* HfCuAu (space group P4/nmm), (112) surface: r2SCAN work function φ 3.87 eV
* ZrZnAl22As24 (space group P3m1): r2SCAN bulk modulus B 74 GPa
* Fe2ZrGa (space group Fm-3m): r2SCAN (remark: the magnetic order is undecided) magnetic moment 1.18 Bohr magnetons per atom
* HfNiAl (space group P-62m, No. 189): r2SCAN bulk modulus B 158 GPa
* MnNi2 (space group I41/amd, No. 141): r2SCAN theoretical density 8.29 g cm⁻³, E_hull (compound itself excluded from the hull) 40 meV/atom, energy of cohesion 4.37 eV atom⁻¹, DOS at EF 0.51 per eV per atom
* rock-salt ScAs, no spin: r2SCAN mean atomic volume 20.5 A^3/atom [experiment: ScAs (Fm-3m): volume 20.39 Å³/atom (diffraction)]
* Hf3MnHg2 (space group P4/nmm, No. 129): r2SCAN mean atomic volume 20.1 A^3/atom
* 2H-SiC (space group P63mc, No. 186), hydrogen in an interstitial position: the study of a defect (r²SCAN+rVV10, against HSE06's band edges) defect formation energy (DFE) with EF at the center of the band gap, under defect-favoring growth conditions 2.97 eV